DFT results

- MgPb (Pmma), -1% [010] uniaxial strain: DFT-PBEsol longest Mg–neighbour distance in the first coordination sphere 3.867 angstrom
- CdGe$_{2}$O$_{6}$Zn (R3), in the unit cell of CdZnSn$_{2}$O$_{6}$: DFT (r2SCAN) calculated E$_{g}$ (direct) 1.583 eV
- Mn$_{2}$O$_{5}$Si (Cmc2$_{1}$): PBE+U formation energy per atom -2.32 eV per atom
- HfTi2IrSi4 (Pm), -3% biaxial strain in the (001) plane: DFT-PBEsol unit-cell parameter a 4.827 angstrom, b lattice parameter 3.666 angstrom, unit-cell edge length c 6.551 angstrom, crystal density 8.291 g/cm3, average nearest-neighbor distance 2.445 angstrom, minimum distance from Ti to its nearest neighbors 2.468 angstrom
- HgPbSe$_{2}$ (P$\bar{6}$m2): r2SCAN+rVV10 N(E) within ~0.2 eV of E$_{F}$ 0.143 states/eV per atom
- Al$_{4}$FeHgO$_{8}$ (F$\bar{4}$3m): r2SCAN+rVV10 magnetic moment 0.29 Bohr magnetons per atom
- Si$_{2}$TaTi (R$\bar{3}$m): DFT-PBEsol N(E) within ~0.2 eV of E$_{F}$ 0.605 states/eV per atom, average band velocity magnitude at E$_{F}$ 4.073 10⁵ m/s, direction-averaged Drude plasma frequency 4.430 eV, intraband plasma energy for polarisation parallel to the basal plane 4.583 eV, intraband plasma energy for polarisation parallel to the c axis 4.107 eV, orientation-averaged ρλ product 11.81 10⁻¹⁶ Ω m²
- GeBiSbSe4, sheet: SevenNet-0 (machine-learned potential) (remark: without LO-TO splitting) maximum zone-center phonon frequency (no LO-TO splitting) 191 cm-1
- C$_{2}$SiTa (P3m1), P = 3 GPa: DFT-PBEsol volumetric strain -1.376 %
- Rb$_{2}$Te (P6$_{3}$/mmc): DFT (LDA) cell volume per atom 38.2 A^3/atom
- GePtTa (P4/nmm): LDA (VWN) calculated E$_{g}$ 0.00 eV
- AgInB2C2 (P-3m1): PET-OMat-S (machine-learned potential) softest optical mode frequency at q = 0 (negative if unstable) -97.38 cm-1
- ordered Mg$_{0.5}$Hg$_{0.5}$Te$_{5}$ (C2/m): DFT-PBEsol cell volume per atom 31.7 A^3/atom
- AsPSnZn (I2$_{1}$2$_{1}$2$_{1}$), biaxial ε$_{∥}$ = -3%, (001) plane: MACE-MPA-0 (machine-learned potential) cell volume per atom 24.1 A^3/atom
- CdO$_{6}$Sn$_{2}$Zn (R3): DFT-PBE crystal density 6.665 g/cm3, average nearest-neighbor distance 2.088 angstrom, unit-cell parameter a 5.478 angstrom, unit-cell edge length c 14.70 angstrom, mean bond length between the Cd site and its 6 nearest neighbours 2.367 angstrom
- Ir$_{5}$La (P6/mmm): DFT-PBEsol cell volume per atom 17.5 A^3/atom [expt.: volume 17.63 Å³/atom (diffraction)]
- Al$_{2}$LaO$_{6}$Y (P$\bar{3}$m1): MACE-MPA-0+D3(BJ) (machine-learned potential) bulk modulus B$_{0}$ 154 GPa
- C$_{3}$Si$_{2}$Ti (P3m1), ε$_{biax}$ = -4.5% in the (0001) plane, all other strains zero: DFT-PBEsol (remark: doubtful: the result may have an error that comes from the set-up or the analysis) average electron effective mass 0.87 m_e
- VSnTe4 (P3m1), spins ferromagnetic: DFT (LDA) (remark: doubtful: it includes the strain energy of another functional's geometry) formation energy per atom -0.13 eV per atom
- Pb$_{3}$Se$_{3}$SnTe (Pm): DFT (LDA) calculated E$_{g}$ 0.00 eV
- HfO$_{8}$Sn$_{3}$ (C222): DFT-PBEsol (remark: without LO-TO splitting) maximum zone-center phonon frequency (no LO-TO splitting) 762 cm-1
- C$_{5}$MoNb$_{2}$Zr$_{2}$ (R$\bar{3}$m), biaxial ε$_{∥}$ = +3%, (11$\bar{2}$0) plane: DFT (r2SCAN) cell volume per atom 12.2 A^3/atom
- O$_{6}$SiSnZn$_{2}$ (R3): PBE0@PBE calculated E$_{g}$ 4.62 eV
- VCoNiSi3 (R3m), +1.2% uniaxial strain along [0001]: DFT (r2SCAN) mean transverse strain ε$_{trans}$ -0.288 %